Simulation summary

Calculations on Mg2Ge3O8 (P4332) with a hybrid's calculation of manganese's light (HSE06 ΔSCF on r2SCAN+U's structure, scaled to measurement) yield a luminescence energy of divalent manganese of 2.346 eV. Calculations on calcium triflate (R-3) with a hybrid's calculation of manganese's light (HSE06 ΔSCF on r2SCAN+U's structure, scaled to measurement) yield a luminescence energy of divalent manganese of 2.099 eV.